crystal & space group & system & lab value & method & cell volume per atom [Å^3/atom] \\
\hline
CsPbF3 & No. 140 & - & CsPbF3 (Pm-3m): volume 21.77 Å³/atom (diffraction) & GGA-PBE & 23.1 \\
WReS4 & No. 11 & at p = 6 GPa & - & r2SCAN+rVV10 & 16.8 \\
Pb2Mn2PAs & No. 25 & - & - & GGA-PBEsol & 20.2 \\
monoclinic InGaO3 & No. 12 & (001) in-plane biaxial strain of -1.5% & unstrained InGaO3 (P63/mmc): volume 11.42 Å³/atom (diffraction) & PET-OMat-S+D3(BJ) (machine-learned potential) & 12.4 \\
ThCr2Si2-type LaCo2Si2 & - & - & volume 16.27 Å³/atom (diffraction) & PET-OMat-S (machine-learned potential) & 16.1 \\
CsTlSnF6 & No. 156 & - & - & AM05 & 20.6 \\
SnReS4 & No. 187 & - & - & PBE+D3(BJ) & 19.6 \\
Cu4SnSiO8 & No. 10 & - & - & GGA-PBE & 10.7 \\